LDA run on Ta₄AlC₃ MAX phase finished: density of states within about 0.4 eV of the Fermi level = 0.301 states/eV per atom
BEEF-vdW run on tau-MnAl [P4/mmm], Co substituting for Mn, 1 in 16 (remark: doubtful) finished: net spin moment of the cell = 36.08 μB
r²SCAN+rVV10 run on MoPt₂Se₅Te [Cm] finished: lattice constant a = 6.165 Å, lattice constant b = 11.13 Å, lattice constant c = 6.422 Å, density = 8.023 g/cm³, mean distance to the nearest neighbour = 2.482 Å, β of the conventional cell = 108.7 °
MACE-MPA-0 (machine-learned potential) run on RuNi4Ga5 [P4/mmm] finished: lowest optical phonon at the zone centre (negative if imaginary) = 59.56 cm⁻¹
HSE06 run on ilmenite-type NaMnCl₃(10-11) surface, t_film = 21.6 Å finished: electron affinity = 2.08 eV
N12-SX run on Sr₂ZnNAs(0 1 0) surface [P2₁/m], t_film = 8.0 Å finished: calculated smallest direct gap = 1.552 eV
r²SCAN run on Nb₄W₃(0 1 0) surface [Cm], t_film = 4.8 Å finished: density of states within about 0.2 eV of the Fermi level = 0.936 states/eV per atom
BEEF-vdW run on Zr₂RhNi₆(0 0 1) surface [C2/m], t_film = 12.0 Å finished: work function = 4.96 eV
rev-vdW-DF2 run on Nb₂WS₅Se [Cm], neutral missing niobium atom (V(Nb)), supercell of 36 atoms finished: density of states within about 0.4 eV of the Fermi level = 0.564 states/eV per atom
r²SCAN run on Hg₇Se₂Te₅ [Cm], neutral antisite mercury on the tellurium sublattice (Hg(Te)) (site 4 of 5), supercell of 42 atoms finished: mean outward shift of the defect site's first shell of neighbours = 0.047 Å, largest shift of a host atom = 0.314 Å
r²SCAN run on Ta2W2Se7Te [Pm], neutral W vacancy (next to 4 Se and 2 Te), 24-atom cell finished: density of states within about 0.4 eV of the Fermi level = 0.352 states/eV per atom
PBEsol run on clinopyroxene MgGeO₃ [C2/c], boron atom occupying a germanium lattice site (B(Ge)), x_B = 25% finished: calculated widest gap near the Fermi level = 2.751 eV, calculated gap between filled and empty levels = 0.235 eV [experiment: undoped MgGeO3 (Pbca): optical gap 5.68 eV (polycrystal, 295 K, diffuse reflectance)]
r²SCAN run on CdZn₄Te₅ [I-4], neutral missing tellurium atom (V(Te)) (next to 1 Cd and 3 Zn), supercell of 30 atoms finished: mean outward shift of the defect site's first shell of neighbours = -0.127 Å, largest shift of a host atom = 1.167 Å
SevenNet-0 (machine-learned potential) run on SrIrCoSi₂ [I-4m2] finished: bulk modulus = 87 GPa
r²SCAN run on Ni₈Te(0 0 1) surface [I4/mmm], t_film = 5.4 Å finished: surface energy = 1.82 J/m²
PET-OMat-S (machine-learned potential) run on Ti₂MnFe(1 1 0) surface [Fm-3m], t_film = 8.3 Å finished: surface energy = 2.39 J/m²
r²SCAN run on Pd₅AuIn₄ [P4/mmm], neutral antisite palladium on the gold sublattice (Pd(Au)), supercell of 40 atoms finished: density of states within about 0.4 eV of the Fermi level = 0.318 states/eV per atom
HISS run on Cu₂GeS₃ [Cmc2₁] finished: calculated band gap = 2.17 eV [experiment: Cu2GeS3 (Cc): band gap 1.65 eV (powder, 295 K, quantum-efficiency edge)]
PBEsol+DMFT run on In2CrTeO8 [Cmmm] finished: largest lasting moment of a d shell in the paramagnet = 2.039 μB, largest instantaneous moment of a d shell = 2.370 μB
PBEsol run on V₄CuTe₈ [F-43m] finished: bulk modulus = 59 GPa
r²SCAN+D4 run on Cs₂ThI₆ [P-3m1] finished: energy of formation = -1.87 eV per atom
r²SCAN run on CsSnSbBr₆ [P312] finished: energy of formation = -1.15 eV per atom
r²SCAN+D4 run on Cd₅Hg₂Se₇ [P1], neutral native mercury interstitial (Hgᵢ), vs. pure elements, 28 atoms/cell finished: defect formation energy = 2.04 eV
HSE06 run on FeSn₄(1 0 1) surface [P4/mcc], t_film = 4.2 Å (remark: doubtful: it includes the strain energy of another functional's geometry) finished: surface energy = 0.24 J/m²
SOGGA run on Ta₂NbW₅ [Pmm2], neutral antisite tungsten on the tantalum sublattice (W(Ta)) (12-fold site), supercell of 32 atoms finished: density of states within about 0.4 eV of the Fermi level = 0.763 states/eV per atom
r²SCAN run on CuP₃O₈ [C2/m] finished: calculated band gap = 2.66 eV
MGGAC run on CrIr₈ [I4/mmm] finished: density of states within about 0.4 eV of the Fermi level = 0.826 states/eV per atom
PBEsol run on Ag₂NiGaF₈(0 1 0) surface [Cmmm], t_film = 3.7 Å finished: net moment = 0.12 μB per atom
PBEsol run on CoPdGe₂Si₂(11-20) surface [R3m], t_film = 4.0 Å finished: surface energy = 1.21 J/m²
PBEsol run on VNb₂TaO₈(0 1 0) surface [Imm2], t_film = 6.8 Å (remark: not the ground state) finished: work function = 4.07 eV
PET-OMat-S (machine-learned potential) run on Mn₄FePtNi₄ [P4/m] finished: bulk modulus = 162 GPa
PBEsol run on MoNiP(1 1 0) surface [Pnma], t_film = 9.2 Å finished: surface energy = 2.20 J/m²